Calculations on tetragonal Si2CGe (P-4m2, no. 115) (ε_[100] = -0.5%, uniaxial) with DFT-PBEsol yield a calculated Eg of 0.00 eV. With DD-RSH-CAM, we obtain for trigonal AlGa3O4F4 (P3m1, no. 156) a calculated Eg of 7.21 eV. Calculations on cubic NiIr7 (Fm-3m, no. 225) with vdW-DF2 yield a calculated Eg of 0.00 eV. Calculations on NbS2Br2 (P-1) with HSE06+D3(BJ) yield a calculated Eg of 2.41 eV. Calculations on orthorhombic AgCu2PS4 (Pmn21, no. 31) ((001) biaxial strain, ε = +1.6%) with hybrid DFT (HSE06) yield a calculated Eg of 2.37 eV. With PBE0+SOC, we obtain for trigonal PbAg2S2 (P-3m1, no. 164) a calculated Eg of 1.38 eV. With B1WC, we obtain for tetragonal AgFeI4 (I-4, no. 82) (remark: not the ground state) a calculated Eg of 1.60 eV. With hybrid DFT (HSE06), we obtain for TaNi5 (P-62m) (-4.5% uniaxial strain along [0001]) a calculated Eg of 0.00 eV. With PBEsol+U, we obtain for PbLa2TiO6 (P21/c) a calculated Eg of 2.19 eV. With hybrid DFT (HSE06), we obtain for SrLa2AlN (P4/mmm) a calculated Eg of 0.00 eV. As measured, Ga2O3 (C2/m) has a band gap of 4.9 eV (direct). With DSH, we obtain for Rh2O3(II)-type Ga2O3 a calculated Eg of 5.49 eV. In experiments on unstrained AlN (zincblende, F-43m), the band gap is 5.34 eV. Calculations on zinc-blende AlN ((001) biaxial strain, ε = +2%) with SCAN yield a calculated Eg of 3.70 eV. Calculations on orthorhombic Cs5ClI4 (Immm, no. 71) (cell parameters taken from Rb5ClI4) with RS-DDH yield a calculated Eg of 6.49 eV. With hybrid DFT (HSE06), we obtain for orthorhombic Ba3SrO4 (Cmmm, no. 65) a calculated Eg of 3.42 eV. Calculations on trigonal In5AlN3P3 (P3m1, no. 156) (strained +5.4% in shear between [0001] and [1-100]) with hybrid DFT (HSE06) yield a calculated Eg of 0.00 eV. With DFT (r2SCAN), we obtain for TiRhCu2 (P4/mmm) a calculated Eg of 0.00 eV. With hybrid DFT (HSE06), we obtain for Zn2GaAl3O8 (R-3m) (+1.2% biaxial strain in the (0001) plane) a calculated Eg of 5.35 eV. Experiment gives HfS2 (P-3m1) a band gap of 1.96 eV (indirect). Calculations on hexagonal HfS2 (P63mc, no. 186) with hybrid DFT (HSE06) yield a calculated Eg of 1.93 eV. Calculations on ScAuGe (P63mc) (+1% uniaxial strain along [11-20]) with hybrid DFT (HSE06) yield a calculated Eg of 0.00 eV. Calculations on Ag2CuSiS4 (I-4) with r²SCAN+SOC yield a calculated Eg of 0.00 eV. Calculations on ZrAgAl (I4mm) with OFR2 yield a calculated Eg of 0.00 eV. Calculations on orthorhombic La2SeO5 (Aem2, no. 39) with HISS+SOC yield a calculated Eg of 5.37 eV. In the lab, Ga (phase not stated) at ambient pressure shows a band gap of 0 eV (a metal, no gap). With hybrid DFT (HSE06), we obtain for orthorhombic Ga (Cmcm, no. 63) (external pressure of 3 GPa) (remark: doubtful: it relaxed to a cell whose proportions differ from the given one's by over 8%) a calculated Eg of 0.00 eV. With hybrid DFT (HSE06), we obtain for MgNaAgSnS4 (I-4) (+0.8% uniaxial strain along [001]) a calculated Eg of 2.59 eV. Calculations on orthorhombic K2Na2Mg3ZnP4 (Fmm2, no. 42) with DFT-PBEsol yield a calculated Eg of 1.26 eV. Calculations on tetragonal Ag2WSe4 (I-42m, no. 121) with DD-r²SCANH yield a calculated Eg of 1.93 eV. Measurements on CuScS2 (P3m1) find a band gap of 2.05 eV (powder, diffuse reflection spectroscopy). With HSE12s, we obtain for tetragonal CuScS2 (I-42d, no. 122) a calculated Eg of 2.46 eV. With TPSSh, we obtain for Y3Sc2InN6 (C2/m) (+1.2% uniaxial strain along [010]) a calculated Eg of 1.34 eV. Measurements on SrBi2O6 (P-31m) at ambient pressure find an optical gap of 2.0 eV (diffuse reflectance). Calculations on trigonal SrBi2O6 (P-31m, no. 162) (external pressure of 3 GPa) with PBE0 yield a calculated Eg of 3.56 eV. Calculations on rhombohedral BeCd5Te6 (R3, no. 146) with DFT-PBEsol yield a calculated Eg of 0.98 eV. With hybrid DFT (HSE06), we obtain for orthorhombic BaCa3O4 (Cmmm, no. 65) (cell parameters taken from BaSr3O4) a calculated Eg of 4.46 eV. Calculations on cubic MgY2Al (Fm-3m, no. 225) with DFT (r2SCAN) yield a calculated Eg of 0.00 eV.